GGA-PBE predicts that the (11-20) surface of Cd5STe4 [R3m] (4.6 Å film) has an electron affinity (EA) of 3.6 eV.

HSE06@PBE predicts that the (110) surface of zinc-blende GaP [F-43m] (9.6 Å film) has an electron affinity (EA) of 4.2 eV. In experiments on the (110) surface of GaP (F-43m), the electron affinity is 3.74 eV ((110) face, photoemission ionisation energy less the band gap).

HSE06@PBE gives a sheet of 3R-MoSSe [R3m] (3 layers) (remark: doubtful) an electron affinity (EA) of 3.2 eV.

r2SCAN+rVV10 gives a 2D sheet of W2Se3Te [P21/m, #11] (2 layers) an electron affinity (EA) of 3.5 eV.

HSE06@PBE gives a (11-20)-oriented surface of Ga3P2As [P3m1, #156] (7.8 Å film) an electron affinity (EA) of 3.9 eV.

GGA-PBE gives a 2D sheet of SiAs an electron affinity (EA) of 3.7 eV.

HSE predicts that a 2D sheet of BiSbSeTe2 [R3m, #160] (3 layers) (remark: doubtful) has an electron affinity (EA) of 4.7 eV.

DFT-LDA predicts that a (11-20)-oriented surface of Al2PAs [R3m, #160] (9.9 Å film) has an electron affinity (EA) of 4.7 eV.

HSE gives a 2D sheet of Bi2Te3 [R-3m, #166] (1 layer) an electron affinity (EA) of 4.2 eV. In the lab, Bi2Te3 (R-3m) shows an electron affinity of 5.2 eV.

GGA-PBEsol predicts that a (100)-oriented surface of In2AlSb3 [I-4m2, #119] (9.1 Å film) has an electron affinity (EA) of 4.0 eV.

r2SCAN+D3(BJ) predicts that a (001)-oriented surface of CdSnO3 [Pnma, #62] (8.3 Å film) has an electron affinity (EA) of 5.8 eV.

r2SCAN+D4 predicts that a sheet of InS [C2/m] (1 layer) has an electron affinity (EA) of 3.6 eV.